When HfIn₅Ru [P4/mmm, no. 123] is calculated with PBEsol, the volume is 21.1 Å³/atom.
When CaCu5-type Co₅Y (+2% uniaxial strain along [11-20]) is calculated with PBEsol, the magnetic moment is 1.14 μB/atom. As measured, unstrained Co5Y (CaCu5 type, P6/mmm) has a saturation moment per atom of 1.37 μB (1.4 K).
We ran r²SCAN+SOC on Al₃CuMo₂ [P4/mmm, no. 123] and found that its volume is 14.8 Å³/atom.
When Al₂MoRh₃ [P4/mmm, no. 123] is calculated with MACE-MPA-0 (machine-learned potential), the volume is 13.9 Å³/atom.
We ran HSE06 on CoGaRuV [P4mm, no. 99] and found that its volume is 13.0 Å³/atom.
We ran optB88-vdW on gallium antimonide (-2.4% biaxial strain in the (001) plane) (remark: without LO-TO splitting) and found that its highest zone-center phonon is 217 cm-1. Measurements on unstrained GaSb (zinc blende, F-43m) find a highest zone-centre phonon of 225.6 cm⁻¹ (Raman scattering).
When Y5Ga3 [P63/mcm] is calculated with PBEsol, the theoretical band gap is 0.00 eV.
When Si3Ge5O16 [P1] (at 3 GPa) is calculated with HSE06, the theoretical band gap is 6.06 eV.